cubic Sc2O3: theory against experiment

Transverse speed of sound: calculated: r²SCAN 4.75 km/s | expt.: 4.8 km/s (at room temperature, by ultrasonic pulse-echo, on a polycrystal); 4.801 km/s (polycrystal, 99.8% dense, ultrasonic pulse-echo)
Electronic dielectric constant: calculated: r2SCAN with independent particles and HSE06's gap, on the r2SCAN structure 3.91; PBE 4.6; HSE06+D3 3.92; r2SCAN, on the r2SCAN+rVV10 structure 4.26; r²SCAN 4.26; r2SCANh 4.02; PBEsol 4.64; HSE06 3.91; r2SCAN0 3.76; RPBE 4.57; HSE06, on the structure from r2SCAN0 3.93; PBE0 3.9; PBE+D3 4.6; LDA 4.67 | expt.: 4 (from n squared); 3.96 (square of refractive index)
Volume: calculated: r2SCAN+D3 11.79 Å³/atom; revPBE+D3 11.86 Å³/atom; rigid-ion Morse (force field) 12.04 Å³/atom; HSE06 11.85 Å³/atom; vdW-DF-cx 11.8 Å³/atom; LDA 11.39 Å³/atom; PBE 12.11 Å³/atom; PBE0 11.85 Å³/atom; r2SCAN0 11.76 Å³/atom; PBEsol 11.72 Å³/atom; r²SCAN 11.89 Å³/atom; LAK 12.14 Å³/atom; MS2 11.89 Å³/atom; RPBE 12.42 Å³/atom | expt.: 11.89 Å³/atom (296 K, diffraction); 11.80 Å³/atom (diffraction)
Lattice constant a: calculated: vdW-DF-cx 9.809 Å; rev-vdW-DF2 9.84 Å; PBEsol 9.788 Å; LDA 9.695 Å; HSE06+D3 9.749 Å; SCAN 9.817 Å; RPBE 9.979 Å; AM05 9.798 Å; PBE0 9.823 Å; r²SCAN 9.836 Å; PBE 9.894 Å; HSE06 9.823 Å; BLYP 9.974 Å; r2SCANh 9.819 Å | expt.: 9.79 Å (D5_3 (bixbyite type))
Longitudinal speed of sound: calculated: r²SCAN 8.8 km/s | expt.: 8.8 km/s (at room temperature, by ultrasonic pulse-echo, on a polycrystal); 8.803 km/s (polycrystal, 99.8% dense, ultrasonic pulse-echo)
Formation energy: calculated: PBEsol -3.654 eV/atom; PBE+D3 -3.628 eV/atom; r2SCAN0 -3.953 eV/atom; revPBE -3.382 eV/atom; LDA -3.931 eV/atom; B3LYP -3.928 eV/atom; revTPSS -3.619 eV/atom; LAK -3.859 eV/atom; PBE0 -3.751 eV/atom; r2SCAN+rVV10 -3.914 eV/atom; HSE06 -3.736 eV/atom; PBE -3.551 eV/atom; r2SCAN+U -3.946 eV/atom; r²SCAN -3.857 eV/atom | expt.: -1908.7 kJ/mol, or -3.9565 eV/atom (formation enthalpy, 298 K); -1908 kJ/mol, or -3.956 eV/atom (formation enthalpy, 298 K, Kubaschewski thermochemical tables)